First-principles data

Task: estimate the HSE06 result for a sheet of Mo2STe3 [C2/m] (3-layer) (remark: doubtful).
Answer: electron affinity 4.18 eV

Task: estimate the r2SCAN result for Y2Al3Si2(001) [C2/m] (6.4 Å thick film).
Answer: DOS within ~0.2 eV of E_F 0.283 states/eV per atom

Task: estimate the PBEsol result for copper on the nickel site in Co2Pd3Ni [Cm] (1 out of 6).
Answer: DOS within ~0.4 eV of E_F 1.175 states/eV per atom, spin polarisation of the electronic states near the Fermi level -63.82 %, total spin magnetic moment of the cell 31.04 μB and largest atomic spin magnetic moment 1.947 μB

Q: What does PBEsol give for a neutral vacancy on the mercury sublattice in CaHg2 [P6/mmm] (36-atom supercell, Hg-rich conditions)?
A: The E_f is 1.30 eV.

Task: estimate the HSE06 result for AlP(001) [P4_2/mnm] (15.6 Å thick film).
Answer: electron affinity 3.57 eV

Q: What does r²SCAN+SOC give for La4Pd2Sn5(110) [C2/m] (4.3 Å thick film) (remark: doubtful: it includes the strain energy of another functional's geometry)?
A: The specific surface energy is 1.04 J/m2.

Task: estimate the HSE12s result for the (11-20) surface of In3Al2PSb4 [R3m] (6.6 Å film).
Answer: theoretical E_g^dir 0.850 eV

Q: What does PBEsol give for Bi2Si3O9 [P6_3/m]?
A: The theoretical largest energy gap near the Fermi level is 3.463 eV and the theoretical electronic gap between occupied and empty levels is 3.463 eV.

Task: estimate the PBEsol result for a neutral vacancy on the germanium sublattice (next to 2 Au and 1 Ge) in Ba3Au2Ge4 [C2/m] (27-atom supercell, referenced to the pure elements).
Answer: E_f 1.73 eV

Q: What does MS1 give for Cu2Pd8Pt [C2/m]?
A: The DOS within ~0.4 eV of E_F is 1.283 states/eV per atom.

Task: estimate the r2SCAN result for tungsten on the scandium site in ScCuGa2 [P4/mmm] (1 out of 8).
Answer: ΔE_sub 1.77 eV

Q: What does HISS give for the (100) surface of Sc2MnGe2 [P4/mbm] (13.0 Å film) (remark: not the ground state)?
A: The magnetic moment is 0.92 μ_B/atom.

Q: What does HISS+SOC give for SrTeF6 [C2/m]?
A: The theoretical energy band gap is 5.89 eV.

Q: What does r2SCAN give for TaVFe2P2 [Pmn2_1]?
A: The volume is 11.9 Å³ per atom.

Task: estimate the PBEsol result for the (11-20) surface of LaPdP [P63/mmc] (6.3 Å film).
Answer: vacuum work function 3.54 eV

Q: What does MACE-MPA-0 (machine-learned potential) give for BaIrO3 [P63mc]?
A: The volume is 15.2 Å³ per atom.
As measured, BaIrO3 (Pm-3m) has a volume of 13.79 Å³/atom (diffraction).

Q: What does DD-PBE0 give for MgZnV2O6 [Amm2]?
A: The magnetic moment is 0.20 μ_B/atom.

Task: estimate the r2SCAN result for Li4AlGa3Se8 [I-4m2].
Answer: volume 23.0 Å³ per atom

Task: estimate the HSEsol result for copper on the gold site in CoAuSn2 [P-3m1] (with 25% copper).
Answer: DOS within ~0.4 eV of E_F 0.399 states/eV per atom

Task: estimate the PBEsol result for BaSr2Ga2Si2 [Immm].
Answer: DOS within ~0.2 eV of E_F 0.395 states/eV per atom, shear modulus (VRH average) 33.31 GPa, E_VRH 80.54 GPa, Hill-averaged Poisson ratio 0.209, isotropic aggregate V_P 4.527 km s⁻¹ and v_t (polycrystal) 2.746 km s⁻¹

Q: What does HSE06 give for Br substituting for S (next to 4 Sn and 2 Sr) in SrSnS2 [Pmc21] (1 in 16) (remark: doubtful: it includes the strain energy of another functional's geometry)?
A: The ΔE_sub is 0.67 eV.

Q: What does LDA give for ScAgTe2 [P-42_1m] (remark: doubtful: it includes the strain energy of another functional's geometry)?
A: The enthalpy of formation is -0.79 eV per atom.

Q: What does PBEsol give for a neutral vacancy on the antimony sublattice in LiScRhSb [F-43m] (64-atom supercell) (remark: doubtful: the moment doesn't fit the electron count, so bands are partly filled on this k-mesh)?
A: The total spin magnetic moment of the cell is 1.23 μB and the largest atomic spin magnetic moment is 0.047 μB.

Task: estimate the r²SCAN+SOC result for La3GeSe2 [Immm].
Answer: DOS within ~0.4 eV of E_F 0.351 states/eV per atom